compound	space group	expt.	theory	remark	result
orthorhombic Cd4P2I3	Pbca, #61	a = 12.654, b = 12.89, c = 12.725 Å (diffraction, on the paper's own axes)	r2SCAN0	-	unit cell dimension a 12.678 Å; lattice parameter b 12.990 Å; unit-cell parameter c 12.766 Å
cubic EuB6 (europium hexaboride)	Pm-3m, #221	a = 4.184 Å (polycrystal)	rev-vdW-DF2	-	unit cell dimension a 4.140 Å
D022 vanadium trialuminide	I4/mmm, #139	a = 3.78, c = 8.322 Å (tetragonal)	OFR2	-	unit cell dimension a 3.736 Å; unit-cell parameter c 8.220 Å
hexagonal Sc5Sn3	P63/mcm, #193	a = 8.35, c = 6.055 Å (diffraction)	optB88-vdW	-	unit cell dimension a 8.410 Å; unit-cell parameter c 6.073 Å
rhombohedral samarium	-	a = 3.621, c = 26.25 Å (9R, hexagonal axes)	rVV10	-	unit cell dimension a 3.659 Å; unit-cell parameter c 26.423 Å
tetragonal HgCl (mercurous chloride)	I4/mmm, #139	a = 4.478, c = 10.91 Å (calomel, 299 K, X-ray diffraction)	vdW-DF2	-	unit cell dimension a 4.689 Å; unit-cell parameter c 11.353 Å
tetragonal Be4B (tetraberyllium boride)	P4/nmm, #129	a = 3.38, c = 7.06 Å (295 K)	revPBE	-	unit cell dimension a 3.370 Å; unit-cell parameter c 7.050 Å
corundum-type Mg4Ta2O9	-	a = 5.161, c = 14.043 Å	AM05	-	unit cell dimension a 5.171 Å; unit-cell parameter c 14.048 Å
rhombohedral Li3Al2	R-3m, #166	a = 4.508, c = 14.259 Å	r2SCAN0	-	unit cell dimension a 4.428 Å; unit-cell parameter c 14.225 Å
LiSn2As2	R-3m	-	revPBE+D3	-	unit cell dimension a 3.963 Å; unit-cell parameter c 24.105 Å
hexagonal perovskite Ba5Ta4O15	-	a = 5.789, c = 11.82 Å (298 K, diffraction)	r2SCAN+D4	-	unit cell dimension a 5.789 Å; unit-cell parameter c 11.819 Å
LiGaO2	Pna21	a = 5.402, b = 6.372, c = 5.007 Å (orthorhombic wurtzite-like, 300 K, Pna21 setting, on the paper's own axes)	MS2	-	unit cell dimension a 5.394 Å; lattice parameter b 6.348 Å; unit-cell parameter c 5.010 Å
γ-Ge3N4	Fd-3m	a = 8.213 Å (γ, spinel)	GGA-PBE	-	unit cell dimension a 8.313 Å
cubic HoNiSb	F-43m, #216	a = 6.262 Å (powder)	AM05	-	unit cell dimension a 6.237 Å
cubic CePt2	Fd-3m, #227	a = 7.73 Å (MgCu2 type (C15), X-ray diffraction)	LAK	-	unit cell dimension a 7.892 Å
orthorhombic Bi2I4O13	P212121, #19	a = 5.683, b = 12.394, c = 16.849 Å (163 K, diffraction, on the paper's own axes)	vdW-DF2	-	unit cell dimension a 5.923 Å; lattice parameter b 12.742 Å; unit-cell parameter c 17.431 Å
Cs2HgCl4	Pnma	a = 9.789, b = 7.541, c = 13.418 Å (diffraction, on the paper's own axes)	HSE06+D3	-	unit cell dimension a 9.824 Å; lattice parameter b 7.445 Å; unit-cell parameter c 13.206 Å
cubic ZrB12 (zirconium dodecaboride)	Fm-3m, #225	a = 7.408 Å (cubic)	revTPSS	-	unit cell dimension a 7.368 Å
cubic strontium titanate	-	a = 3.904 Å (cubic perovskite)	rVV10	-	unit cell dimension a 3.947 Å
Ta2NiS5	Cmcm	a = 3.415, b = 12.146, c = 15.097 Å (orthorhombic, earlier experimental structure determination, on the paper's own axes)	BLYP	it relaxed far from the starting structure	unit cell dimension a 3.518 Å; lattice parameter b 24.753 Å; unit-cell parameter c 15.544 Å
orthorhombic MoBr3 (molybdenum tribromide)	Pmmn, #59	a = 6.077, b = 11.442, c = 6.605 Å (X-ray diffraction, on the paper's own axes)	GGA-PBE	-	unit cell dimension a 6.128 Å; lattice parameter b 12.925 Å; unit-cell parameter c 7.538 Å
C14 TaFe2	-	a = 4.827, c = 7.838 Å (C14, 298 K)	B3LYP	-	unit cell dimension a 4.976 Å; unit-cell parameter c 8.013 Å
tetragonal PtS (platinum(II) sulfide)	P42/mmc, #131	a = 3.47, c = 6.1 Å (cooperite)	RPBE	-	unit cell dimension a 3.567 Å; unit-cell parameter c 6.128 Å
double perovskite Cs2NaFeCl6	Fm-3m	a = 10.34 Å (295 K, powder X-ray diffraction)	BLYP	-	unit cell dimension a 10.729 Å